Calculated properties

According to HSE06, HgMg2SSe2 (space group P3m1) has an enthalpy of formation of -1.06 eV atom⁻¹.

According to r2SCAN, V2CuLiMg2O8 (space group Amm2) has an enthalpy of formation of -2.51 eV atom⁻¹.

According to r2SCAN, Ga2InAsSb2 (space group Cm) has an enthalpy of formation of -0.27 eV atom⁻¹.

According to r2SCAN+D4, Ga2AlInSb4 (space group Amm2) has an enthalpy of formation of -0.20 eV atom⁻¹.

At the vdW-DF-C09 level, tetradymite Bi2Te2S shows an enthalpy of formation of -0.40 eV atom⁻¹.

At the PET-OMat-S (machine-learned potential) level, NiIrLa (space group P-6m2) shows an enthalpy of formation of -0.51 eV atom⁻¹.

According to r2SCAN, Ga4As3Bi (space group P-43m) has an enthalpy of formation of -0.29 eV atom⁻¹.

According to r2SCAN, Rb2Li2Cd2Se3S (space group C2) has an enthalpy of formation of -1.23 eV atom⁻¹.

At the LAK level, YLiSe2 (space group I41/amd) (remark: doubtful: it includes the strain energy of another functional's geometry) shows an enthalpy of formation of -1.87 eV atom⁻¹.

According to LDA, GaInK2H4 (space group Amm2) has an enthalpy of formation of -0.28 eV atom⁻¹.

According to MACE-MPA-0+D3(BJ) (machine-learned potential), Mg7CaO8 (space group P3m1) has an enthalpy of formation of -2.84 eV atom⁻¹.

According to optPBE-vdW, ZrScMg (space group P3m1) has an enthalpy of formation of 0.01 eV atom⁻¹.

At the HSE06+D3(BJ) level, InYS3 (space group Cmc21) shows an enthalpy of formation of -1.62 eV atom⁻¹.

At the r2SCAN level, Al4P2AsSb (space group P3m1) shows an enthalpy of formation of -0.53 eV atom⁻¹.

At the r2SCAN+rVV10 level, Al4GaP2As3 (space group Imm2) (remark: doubtful: it includes the strain energy of another functional's geometry) shows an enthalpy of formation of -0.61 eV atom⁻¹.

At the MACE-MPA-0 (machine-learned potential) level, Cu2SbTe (space group Amm2) shows an enthalpy of formation of 0.02 eV atom⁻¹.

At the MACE-MPA-0 (machine-learned potential) level, Al3CoRu2Ti3 (space group P-62m) shows an enthalpy of formation of -0.59 eV atom⁻¹.

According to SevenNet-0 (machine-learned potential), SnGeSTe (space group Cm) (remark: doubtful: it relaxed to a cell whose proportions differ from the given one's by over 8%) has an enthalpy of formation of -0.25 eV atom⁻¹.

According to PET-OMAD-S (machine-learned potential), Zr3MgN (space group Pmmm) has an enthalpy of formation of -0.83 eV atom⁻¹.

According to PBEsol, V2NiCo3Si6 (space group Fmm2) has an enthalpy of formation of -0.54 eV atom⁻¹.

According to r2SCAN, CuCrO2 (space group Cmcm) has an enthalpy of formation of -1.76 eV atom⁻¹. When CuCrO2 (delafossite 3R, R-3m) is measured, the formation enthalpy is -670.8 kJ/mol (powder, 298 K, third-law analysis of literature emf data with measured heat capacity).

At the HSE06 level, Zr4LiCu (space group Cmmm) shows an enthalpy of formation of 0.00 eV atom⁻¹.

At the r2SCAN+rVV10 level, Sn7Ge6PbSi2 (space group Pm) shows an enthalpy of formation of 0.12 eV atom⁻¹.

At the HSE06 level, IrRuMnNb (space group F-43m) shows an enthalpy of formation of -0.59 eV atom⁻¹.

According to PET-MAD-S 1.6 (machine-learned potential), BaSrF2 (space group R-3m) has an enthalpy of formation of -3.13 eV atom⁻¹.

According to PBEsol, Bi2Pb3Ca2O2 (space group P-4m2) has an enthalpy of formation of -0.95 eV atom⁻¹.

According to SOGGA, In2CuAsSe2 (space group I-4m2) has an enthalpy of formation of -0.29 eV atom⁻¹.

According to BEEF-vdW, CoNiAg (space group I4mm) has an enthalpy of formation of 0.24 eV atom⁻¹.

At the HSE06 level, Sn2O (space group P-3m1) shows an enthalpy of formation of -0.28 eV atom⁻¹.

According to MS1, CaLaIrGa (space group Amm2) has an enthalpy of formation of -0.55 eV atom⁻¹.

At the N12 level, SrAs3 (space group C2/m) shows an enthalpy of formation of -0.49 eV atom⁻¹.

At the PET-MAD-S 1.6 (machine-learned potential) level, Cd6S2TeSe3 (space group Cm) shows an enthalpy of formation of -0.73 eV atom⁻¹.